Calculations on Si5GeN8 [Cc] (-1.6% uniaxial strain along [100]) with GFN1-xTB (tight binding) yield an effective mass of electrons of 1.02 m_e.
Calculations on ZrHfInC [P$\bar{6}$m2] with PET-OMat-S (machine-learned potential) (remark: without LO-TO splitting) yield a highest-frequency Γ mode without LO–TO splitting of 578 1/cm.
Calculations on TiPtTe$_{4}$ [P2/m] (at 4 GPa) with r²SCAN+D3(BJ) yield a cell volume per atom of 24.7 Å^3/atom.
With PBEsol, we obtain for rock-salt HfN [Fm$\bar{3}$m] (remark: without LO-TO splitting) a highest-frequency Γ mode without LO–TO splitting of 505 1/cm.
Calculations on Ge$_{4}$Si$_{5}$C$_{5}$ [Cm] (-3.6% uniaxial strain along [100]) with r2SCAN yield an average DOS within approximately ±0.4 eV of the Fermi level of 0.088 states/eV per atom, a strain energy per atom of 13.07 meV atom⁻¹ and a tension-positive uniaxial stress of -8.028 GPa.
Calculations on C49 ZrSi$_{2}$ (+1.2% biaxial strain in the (001) plane) with PET-OMAD-S (machine-learned potential) yield a cell volume per atom of 16.6 Å^3/atom. Experiment gives unstrained ZrSi2 (Cmcm) a volume of 16.79 Å³/atom (diffraction).
Calculations on ordered W$_{0.25}$Mo$_{0.75}$Te$_{2}$ [Imm2] (+2% biaxial strain in the (010) plane) with rev-vdW-DF2 yield an a-axis length of 3.606 Å, a cell length b of 27.83 Å, a c of 6.245 Å, a calculated density of 7.909 g/cm³, a mean distance to the closest neighbouring atom of 2.746 Å and a minimum distance from Te to its nearest neighbors of 2.745 Å.
Calculations on InAlP2 [P-4m2] with PET-OMat-S (machine-learned potential) yield a cell volume per atom of 23.4 Å^3/atom.
With Stillinger-Weber (force field), we obtain for ordered Hg$_{0.4}$Zn$_{0.6}$S$_{0.8}$Se$_{0.2}$ [R3m] a C44 of 26.14 GPa, a Poisson's ratio ν$_{H}$ in the Hill approximation of 0.338, a longitudinal acoustic velocity (polycrystalline average) of 4.487 km/s, a polycrystalline transverse sound velocity of 2.221 km/s and a Debye temperature Θ$_{D}$ from the average sound velocity of 262.8 K.
With PBEsol, we obtain for an ultrathin sheet of Ta$_{2}$SiSe$_{2}$ an average DOS within approximately ±0.2 eV of the Fermi level of 0.330 states/eV per atom and an average in-plane Young's modulus Y$_{2D}$ of 119.5 N/m.
Calculations on HgZn$_{2}$Sn [F$\bar{4}$3m] with r²SCAN+D3(BJ) yield an average DOS within approximately ±0.2 eV of the Fermi level of 0.364 states/eV per atom and a Fermi velocity averaged over the Fermi surface of 11.76 10⁵ m/s.
Calculations on β-quartz GeO2 [P6222] (at 4 GPa) with MS2 yield an effective mass of electrons of 0.39 m_e.